## zinc-blende BeS, under biaxial strain of +0.75% in the (111) plane
optPBE-vdW results
volume: 14.8 Å³/atom

## CdHg₂SSe₂ (space group Imm2, #44)
DFT (r2SCAN) results
volume: 28.2 Å³/atom

## MgZrRhIn (space group F4̄3m, #216)
DFT (r2SCAN) results
volume: 18.0 Å³/atom

## Sn₃Ge₁₂Pb (space group P3m1, #156)
DFT (r2SCAN) results
volume: 26.1 Å³/atom

## BaGa₂B₂Se₇ (space group R32, #155)
MACE-MPA-0 (machine-learned potential) results
volume: 33.6 Å³/atom

## Ba3NiO4 (space group R-3c)
MACE-MPA-0 (machine-learned potential) results
volume: 19.3 Å³/atom

## Al3Ga3S6TeSe2 (space group Cm), +1% biaxial strain in the (001) plane
DFT (r2SCAN) results
volume: 23.9 Å³/atom

## NiCu (space group Pm3̄m, #221)
rSCAN results
volume: 11.0 Å³/atom

## CuZn2GaTe4 (space group I-42m)
DFT (r2SCAN) results
volume: 27.9 Å³/atom

## C₈H₈N₁₈O₈ (space group P1̄, #2), under biaxial strain of +2% in the (001) plane
HSE06+D3 results
volume: 10.6 Å³/atom
experimental value: unstrained C8H8N18O8 (P-1): volume = 10.31 Å³/atom (85 K, diffraction)

## TiNbSn₂As₂ (space group P4mm, #99), under biaxial strain of +4.5% in the (001) plane
BEEF-vdW results
volume: 21.8 Å³/atom

## Ti5Pd (space group P4/mmm), -0.8% uniaxial strain along [001]
DFT (r2SCAN) results
volume: 16.7 Å³/atom

## WSiO₄ (space group I4₁md, #109), ordered, space group Imm2
DFT (r2SCAN) results
volume: 9.5 Å³/atom

## SrPtSn₃ (space group I4mm, #107)
DFT (r2SCAN) results
volume: 26.3 Å³/atom

## RuAu₇ (space group I4/mmm, #139)
DFT-PBEsol results
volume: 16.6 Å³/atom

## PtInGa (space group P4/nmm, #129)
DFT (r2SCAN) results
volume: 19.6 Å³/atom